{"formula": "quartz (silicon dioxide)", "sg": "P3_121", "xc": "rigid-ion Morse (force field)", "cell volume per atom [Å3/atom]": 13, "experiment": "volume 13.03 Å³/atom (diffraction)"}
{"formula": "L12 TiAl3", "sg": "Pm-3m", "xc": "EAM (force field)", "cell volume per atom [Å3/atom]": 17}
{"formula": "orthorhombic Ga2Al2PAs3", "sg": "Amm2", "xc": "DFT-PBEsol", "cell volume per atom [Å3/atom]": 22}
{"formula": "orthorhombic Cu2Ag2In3Sn", "sg": "Pmm2", "xc": "PET-OMat-S (machine-learned potential)", "cell volume per atom [Å3/atom]": 20}
{"formula": "orthorhombic LiGe2N3", "sg": "Cmc2_1", "xc": "PET-MAD-S 1.6 (machine-learned potential)", "cell volume per atom [Å3/atom]": 11}
{"formula": "GaAlP2", "sg": "P3m1", "xc": "MACE-MPA-0 (machine-learned potential)", "cell volume per atom [Å3/atom]": 21}
{"formula": "triclinic Li2MgC2O6", "sg": "P-1", "xc": "DFT-PBEsol", "cell volume per atom [Å3/atom]": 9}
{"formula": "orthorhombic ScTi2N3", "sg": "Immm", "xc": "PET-OMAD-S (machine-learned potential)", "cell volume per atom [Å3/atom]": 10}